Computed values

formula  symmetry  theory  volume [Å^3/atom]  experiment
CaMg2Sb2  P-3m1, trigonal  PET-OMAD-S (machine-learned potential)  27.7  volume 28.51 Å³/atom (diffraction)
β-PbO  Pbcm, orthorhombic  PBE+D3(BJ)  19.5  volume 19.08 Å³/atom (diffraction)
Fe5Ni  Cmmm, orthorhombic  MACE-MPA-0 (machine-learned potential)  11.8  -
Lu2CoRu5B4  Cmmm, orthorhombic  MACE-MPA-0 (machine-learned potential)  12.8  -
Y3Ni2PdAl3  P-6, hexagonal  r2SCAN  18.6  -
1T-CoTe2  -  PBE+D2  22.8  CoTe2 (Pnnm): volume 21.60 Å³/atom (diffraction)
CuAu-ordered InGaP2  -  GFN1-xTB (tight binding)  24.1  -
hexagonal NiS  -  MACE-MPA-0 (machine-learned potential)  13.5  volume 13.60 Å³/atom (diffraction)